DFT results

| Compound | Space group | System | Method | Remark | Result | measured |
|---|---|---|---|---|---|---|
| TiNaOF3 | P21/c | - | r2SCANh | - | net spin moment 0.00 Bohr magnetons per atom | - |
| In3ZnN4 | P-43m | start: r²SCAN | G0W0@r2SCAN | - | quasiparticle renormalization factor Z at EF from G₀W₀ on top of r²SCAN 0.60; Fermi-level band narrowing in r2SCAN-based single-shot GW 3 %; occupied bandwidth from G₀W₀ on top of r²SCAN 5.90 eV | - |
| PtK2Te | P63/mmc | - | r2SCAN+rVV10 | - | theoretical density 5.90 g/cm³; E_compound − E_competing phases 345 meV per atom; cohesive energy 3.18 eV/atom; DOS(EF) 0.04 per eV per atom | - |
| KSiAs | P63mc | - | r2SCAN+rVV10 | - | cell volume per atom 25.7 Å^3/atom | - |
| CsRb3Se2H2I2 | R3m | - | r2SCAN+rVV10 | - | theoretical density 3.53 g/cm³; E_compound − E_competing phases 20 meV per atom; cohesive energy 2.81 eV/atom | - |
| AlV3C2 | P63/mmc | - | r²SCAN | - | net spin moment 0.00 Bohr magnetons per atom | - |
| GdTiO3 | Pnma | (121) surface | r²SCAN | - | surface formation energy 1.36 J/m2 | - |
| Mn2O3 | R-3 | - | r2SCAN+U | - | cell volume per atom 10.3 Å^3/atom | Mn2O3 (Ia-3): volume 10.43 Å³/atom (diffraction) |
| Al3GaO6 | R3 | - | HSE06 | - | theoretical Eg^dir 6.90 eV; theoretical band gap including spin-orbit coupling 6.81 eV | Al3GaO6 (alloy, R-3c): band gap 7.88 eV (film, XPS energy-loss onset) |
| Al2Fe2Re2Si5 | P-4c2 | temperature: 300 | Boltzmann equation in PET-MAD, on a structure that the potential relaxed and DFT didn't | - | wave-like tunneling fraction of κL at 300 K from the Boltzmann transport equation with a machine learning potential 8.00 %; 4ph share of the total scattering rate of heat-carrying phonons at 300 K (phonon BTE with an ML potential) 3.0 %; Λ50 at 300 K (phonon BTE, MLIP) 50.8 nm; a-axis lattice thermal conductivity at 300 K (BTE, machine-learned potential) 6.62 W m⁻¹ K⁻¹; κL along b at 300 K (BTE, MLIP) 6.62 W m⁻¹ K⁻¹; lattice thermal conductivity κL in the c direction at 300 K from the phonon BTE with a machine learning interatomic potential 4.62 W m⁻¹ K⁻¹ | - |
| CrScMgS4 | Imma | - | r²SCAN | without scattering by spins | κL along a at 300 K (BTE, r2SCAN) 13.96 W m⁻¹ K⁻¹; lattice thermal cond. κ_latt ∥ b (T = 300 K, r2SCAN, Boltzmann eq.) 13.21 W m⁻¹ K⁻¹; lattice thermal conductivity κL in the c direction at 300 K from the phonon BTE with the r2SCAN functional 13.09 W m⁻¹ K⁻¹; average lattice thermal conductivity κL at 300 K without isotope scattering (Boltzmann transport equation, r2SCAN) 13.53 W m⁻¹ K⁻¹; largest eigenvalue of κ_lat (r2SCAN, phonon BTE, T = 300 K) 13.96 W m⁻¹ K⁻¹ | - |
| AlTaC2 | R-3m | - | PBEsol | - | net spin moment 0.00 Bohr magnetons per atom | - |
| PdCl2 | P21/c | - | r²SCAN | - | enthalpy of formation -0.67 eV/atom | PdCl2 (phase not stated): formation enthalpy -41 kcal/mol (298 K) |
| Mn4Pb7O15 | Pc | - | r2SCAN+U | - | compression modulus 66 GPa | - |
| SnGa2Be2O7 | Cmc21 | - | r²SCAN | - | cell volume per atom 11.2 Å^3/atom | - |
| Sc5LuTl2Te10 | Pm | - | HSE06 | - | net spin moment 0.00 Bohr magnetons per atom | - |